Computed values

compound	symmetry	case	method	conduction band minimum below the vacuum level [eV]	experimental value
CuPt-ordered InGaAs2 (11-20)	R3m, no. 160	d_slab = 4.2 Å	optB88-vdW	3.78	-
GaInPAs (010)	Pm, no. 6	d_slab = 14.2 Å	PBEsol	4.09	-
ZnMgSe2 (11-20)	R3m, no. 160	d_slab = 8.3 Å	HSE06@PBE	3.51	-
AlInSb2 (11-20)	P3m1, no. 156	d_slab = 9.1 Å	HSE06	3.68	-
KYF4	R-3m	(11-20) surface, 4.0 Å film	PBE	1.32	-
Zn2HgS2Se (100)	Imm2, no. 44	d_slab = 3.9 Å	PBEsol	3.80	-
Ga3AlAs4	Cm	(010) surface, 10.2 Å film	SCAN	3.89	-
SnTiF8	Cmmm, no. 65	isolated sheet, 2-layer-thick film	PBE+D3(BJ)	6.84	-
Hg2MgSTe2 (11-20)	P3m1, no. 156	d_slab = 8.9 Å	PBEsol	4.35	-
SnSe2	-	sheet	HSE06	5.14	-
CsCNS (100)	Pnma, no. 62	d_slab = 12.3 Å	PBE	1.44	-
Ga2AlAs3	Cm	(010) surface, 18.1 Å film	PBE+D3(BJ)	3.95	-
LaNaTe2 (10-10)	R-3m, no. 166	d_slab = 7.9 Å	SCAN	3.57	-
tetragonal copper monoiodide	-	isolated sheet, 2-layer-thick film	r2SCAN+D3(BJ)	2.48	CuI (F-43m): electron affinity 3 eV
rhombohedral diindium trioxide (0001)	-	d_slab = 4.9 Å	PBE	4.48	In2O3 (Ia-3): electron affinity 4.5 eV
BiSb3Se2Te4	Pm	sheet, 2 layers	PBEsol+D3	4.46	-
Zn2CaSb2 (10-11)	P-3m1, no. 164	d_slab = 6.9 Å	PBE	3.69	-
orthorhombic GeS	Pnma	sheet, 1 layer	LDA	3.64	GeS (Pnma): electron affinity 4.11 eV (photoemission ionisation energy minus band gap)
wurtzite indium monoantimonide (11-20)	-	d_slab = 9.2 Å	rev-vdW-DF2	4.01	InSb (F-43m): electron affinity 4.59 eV
Sn2PbO3	P21/m, no. 11	isolated sheet, 2-layer-thick film	PBE+D3(BJ)	3.06	-
zircon-type yttrium orthoarsenate (110)	-	d_slab = 5.0 Å	PBEsol	4.05	-
β-Si3N4	P63/m	(0001) surface, 5.8 Å film	PBEsol	3.89	Si3N4 (amorphous): electron affinity 2.1 eV
Ge2SSe	P21/m, no. 11	isolated sheet, 1-layer-thick film	HSE06@PBE	3.05	-
BiSbSe3	R3m, no. 160	isolated sheet, 1-layer-thick film	LDA	5.29	-